Calculated properties

In the lab, GdScO3 (Pnma) shows a volume of 12.47 Å³/atom (diffraction).
Q: What does rigid-ion Morse (force field) give for GdScO3 (gadolinium scandium oxide) (Pnma)?
A: The average volume per atom is 12.7 Å³ per atom.

Q: What does GGA-PBEsol give for the (110) face of VCoSi (vanadium cobalt silicide) (F-43m) (7.6 Å slab)?
A: The surface energy γ is 2.98 J m-2.

Task: estimate the GGA-PBEsol result for a (11-20) film of SrAl2Si2 (about 8 Å thick (on the ordered crystal's own axes), with Ca for the outermost Sr).
Answer: calculated energy gap 0.45 eV

Q: What does GGA-PBEsol give for Pb3Hf2TiO9 (P3m1)?
A: The highest zone-center phonon frequency of the computed cell is 808.4 cm-1 and the m_h* (harmonic average over directions) is 0.706 m0.